Calculated properties

Formula  Symmetry  Case  Theory  Atomic volume [Å³ per atom]  measured
ordered Mg0.5Zn0.5O  P3m1  -  MACE-MPA-0 (machine-learned potential)  12  -
C28H30O2S2  P-1  at 1.5 GPa  r2SCAN+D3(BJ)  8  C28H30O2S2 (P-1) at ambient pressure: volume 9.95 Å³/atom (293 K, diffraction)